Calculated properties

## rhombohedral Li2AgBiBr6 [R3], +1% biaxial strain in the (0001) plane
mTASK results
calculated band-gap energy: 3.71 eV

## CoNi3Si8 [Pm-3m], -2.25% uniaxial strain along [110]
PBEsol results
atomic volume: 12.7 Å^3/atom

## BaAg2GeS4 [I222]
PBEsol results
atomic volume: 22.9 Å^3/atom
experiment: BaAg2GeS4 (I-42m): volume 23.36 Å³/atom (diffraction)

## In2Al2As3Sb [Cm]
HSE06 results
calculated band-gap energy: 1.08 eV

## rhombohedral BaGeO [R-3m]
HSE06 results
density of electronic states g(E) within roughly 0.2 eV on either side of the Fermi level: 0.246 states/eV per atom

## Ag2CdGeTe2Se2 [C2], +1.5% biaxial strain in the (100) plane
LDA results
atomic volume: 28.3 Å^3/atom

## trigonal CsIrSe2 [P-3m1], on the lattice of CsIrS2
r2SCAN results
calculated band-gap energy: 1.22 eV

## NiAs-type IrSn, +1% biaxial strain in the (11-20) plane
SOGGA results
remark: without LO-TO splitting
ω_max(Γ): 180 1/cm

## tetragonal YCuAl5 [P4/mmm]
LDA results
remark: doubtful: it includes the strain energy of another functional's geometry
formation energy: -0.31 eV atom⁻¹

## trigonal SnGe4C7 [P3m1]
LDA results
formation energy: 0.77 eV atom⁻¹

## orthorhombic Y2ScRh3Ni3In3 [Imm2]
SevenNet-l3i5 (machine-learned potential) results
formation energy: -0.59 eV atom⁻¹

## tetragonal In5GaS8 [I-4], at 2 GPa
LDA results
density of electronic states g(E) within roughly 0.4 eV on either side of the Fermi level: 0.240 states/eV per atom

## orthorhombic Cs2Pb2Cl5Br [Amm2]
AM05 results
atomic volume: 36.7 Å^3/atom

## alpha-CaF2, +1% uniaxial strain along [110]
HISS results
calculated minimum vertical band gap: 10.84 eV
experiment: unstrained CaF2 (fluorite, Fm-3m): smallest direct gap 11.7 eV (single crystal, Γ15-Γ1 interband transition, above exciton peak, reflection spectra)

## monoclinic Rb4HIBr2 [P2/m]
HSE06 results
calculated band-gap energy: 4.11 eV

## CdZn4Te5 [P3m1], -1% biaxial strain in the (0001) plane
r2SCAN results
calculated minimum vertical band gap: 1.381 eV

## tetragonal Ga2Se3 [I41md], -1.2% biaxial strain in the (001) plane
r2SCAN results
(001) out-of-plane strain: 0.534 %

## monoclinic KTlPdClBr3 [Pm]
r2SCAN results
calculated band-gap energy: 1.37 eV

## monoclinic LuInSe2 [Cm]
PET-OMAD-S (machine-learned potential) results
atomic volume: 26.1 Å^3/atom

## tetragonal SrHfPt [P4/nmm]
LAK results
formation energy: -0.84 eV atom⁻¹

## monoclinic Rb2H2Se [C2/c], on the lattice of Rb2H2Te
DD-RSH-CAM results
calculated band-gap energy: 4.76 eV

## cubic MgHfIrGa [F-43m]
r2SCAN-L results
atomic volume: 16.7 Å^3/atom

## CaNiRuGe2 [I-4m2]
r2SCAN results
formation energy: -0.57 eV atom⁻¹

## tetragonal Si2GeC [P-4m2]
GFN1-xTB (tight binding) results
remark: doubtful: the cell and its end members may not have kept one structure
ΔH_mix relative to SiC (F-43m) and SiGe (F-43m): 196.1 meV/atom